According to PET-OMat-S (machine-learned potential), LuZn₂In (Fm-3m) has an atomic volume of 19.9 Å3/atom.
According to BEEF-vdW, MoSe₂ (Pa-3) has an atomic volume of 21.3 Å3/atom.
At the PBEsol level, Mg2Cd3S5 (R3m) (+0.75% biaxial strain in the (0001) plane) shows an atomic volume of 24.0 Å3/atom.
At the SevenNet-0 (machine-learned potential) level, RuPtO₄ (Cmmm) (at 6 GPa) shows an atomic volume of 10.8 Å3/atom.
At the PET-OMAD-S (machine-learned potential) level, ScInN₂ (Cmmm) shows an atomic volume of 11.9 Å3/atom.
At the r²SCAN level, AgCuPS₄ (I-4) (-4.5% biaxial strain in the (001) plane) shows an atomic volume of 21.2 Å3/atom.
According to HSE06, epsilon-TiO (+4.5% biaxial strain in the (0001) plane) has an atomic volume of 10.7 Å3/atom. As measured, unstrained TiO (Fm-3m) has a volume of 9.11 Å³/atom (diffraction).
According to r²SCAN, In3GaN2As2 (Cm) (-0.5% biaxial strain in the (010) plane) has an atomic volume of 19.7 Å3/atom.
At the HSE06 level, Cs₂NaAlF₆ (Fm-3m) shows an atomic volume of 16.3 Å3/atom. In the lab, Cs2NaAlF6 (R-3m) shows a volume of 16.42 Å³/atom (diffraction).
According to HSE06, Ca₂Al₃InO₈ (Pm) has an atomic volume of 11.2 Å3/atom.
According to LDA, LuAl (Pm-3m) has an atomic volume of 20.1 Å3/atom.
At the HSE06 level, Y₂Se₃ (R-3c) shows an atomic volume of 28.8 Å3/atom.
According to r²SCAN, Mo₆SnPt (Pm-3) has an atomic volume of 16.0 Å3/atom.
At the PET-OMat-S (machine-learned potential) level, HgAl₂ (Fm-3m) shows an atomic volume of 20.9 Å3/atom.
According to WC, Ag₂AlIn (R3m) has an atomic volume of 19.7 Å3/atom.
According to r²SCAN, HfNi₂P₂ (P-3m1) has an atomic volume of 14.0 Å3/atom.